Calculated properties

Q: What does DFT (PBE) give for Na in Im-3m?
A: The volume per atom is 36.5 Å³ per atom.
As measured, Na (Im-3m) has a volume of 39.49 Å³/atom (293 K, diffraction).

Task: estimate the rVV10 result for PbGeF4 in P2_1.
Answer: volume per atom 15.7 Å³ per atom

Task: estimate the DFT (PBE) result for InBP2 in P3m1.
Answer: volume per atom 18.7 Å³ per atom

Task: estimate the rev-vdW-DF2 result for TaW in Pm-3m.
Answer: volume per atom 16.7 Å³ per atom